Computed values

crystal  space group  case  method  result  measured
hexagonal Nb4ReN3H2  P-6m2  -  r²SCAN  volume 10.1 Å³/atom  -
Fe2OCl4  Cmc21  -  r2SCAN+U+rVV10  density 3.04 g/cm³; energy above competing phases 149 meV/atom  -
orthorhombic RaCa2Bi2  Pnma  -  HSE  computed least direct gap 0.14 eV  -
monoclinic Sr2FeWO6  C2/m  -  r2SCAN+U  volume 12.7 Å³/atom  Sr2FeWO6 (P21/c): volume = 12.57 Å³/atom (diffraction)
Cs2ZnRu(CN)6  Fm-3m  -  r2SCAN+rVV10  formation energy -0.26 eV/atom  -
tetragonal MnHg  P4/mmm  -  r²SCAN  volume 18.3 Å³/atom  volume = 17.91 Å³/atom (diffraction)
CsCl-type GdAl  Pm-3m  -  r²SCAN  volume 24.0 Å³/atom  -
rhombohedral LaFe3(BO3)4  R32  -  r2SCAN+U  density 4.36 g/cm³; energy above competing phases 15 meV/atom  -
tetragonal Na3AsS4  P-421c  -  G0W0@r2SCAN  computed excess of the least direct gap over the band gap by G0W0, before the exciton 0.00 eV  -
orthorhombic AcSb2  Cmce  -  r2SCAN+rVV10  net magnetic moment 0.00 μB/atom  -
NaNi2Te3  R-3m  -  r²SCAN  volume 30.6 Å³/atom  -
monoclinic (C3N3Cl3)(Cl2)2  Cm  -  PBE+D3  computed least direct gap 2.92 eV  -
Ca2BiI  R-3m  -  r²SCAN  formation energy -1.36 eV/atom  -
Hf5Ir11Pd2Pt2  P4/mmm  -  r²SCAN  density 19.37 g/cm³; cohesive energy 7.38 eV/atom; states at Fermi level 0.63 per eV per atom  -
tetragonal HfNi4Si2  P42/mnm  no spin  r²SCAN  formation energy -0.64 eV/atom  -
tetragonal NiCoMnF6  P42nm  -  r2SCAN+U  formation energy -2.54 eV/atom  -
orthorhombic K2CuVSe4  Fddd  no spin  GGA-PBE  formation energy -0.91 eV/atom  -
rhombohedral CsInO2  R-3m  -  r2SCANh  formation energy -1.62 eV/atom  -
ilmenite-type CoMnO3  -  -  r2SCAN+U  formation energy -1.68 eV/atom  -
Cu2SiS3  Imm2  -  HSE  net magnetic moment 0.00 μB/atom  -
PtBrCl  R-3m  -  r2SCAN+rVV10  net magnetic moment 0.00 μB/atom  -
La4PdO7  C2/m  -  r²SCAN  density 6.92 g/cm³; energy above competing phases 6 meV/atom; cohesive energy 6.51 eV/atom  -
tetragonal RbAlSb2  P-421m  -  HSE  computed least direct gap 1.97 eV  -
cubic NaLiGaSb  F-43m  -  HSE  volume 22.0 Å³/atom  -